Calculated properties

Be$_8$MnAl$_7$Si$_8$N$_{24}$ [P1] / r2SCAN meta-GGA / cell volume per atom: 9.1 A^3/atom
potassium plumbite [P$\bar{1}$] / r²SCAN+rVV10 / cell volume per atom: 21.8 A^3/atom
potassium thioantimonate [I$\bar{4}$3m] / r2SCAN meta-GGA / cell volume per atom: 29.1 A^3/atom; vs experiment: K3SbS4 (Cmc21): volume = 29.12 Å³/atom (diffraction)
Ca$_5$Ga$_2$Bi$_6$ [Pbam] / r²SCAN+rVV10 / cell volume per atom: 30.3 A^3/atom
HfZr$_2$Bi$_3$ [Cmcm] / r2SCAN meta-GGA / cell volume per atom: 25.1 A^3/atom
HfZr2N4 [Pnma] / r2SCAN meta-GGA / cell volume per atom: 12.0 A^3/atom
HfTa3Si2 [Fmm2] / r2SCAN meta-GGA / cell volume per atom: 16.5 A^3/atom
Cu$_3$PSe$_2$S$_2$ [Pmn2$_1$] / r2SCAN meta-GGA / cell volume per atom: 18.7 A^3/atom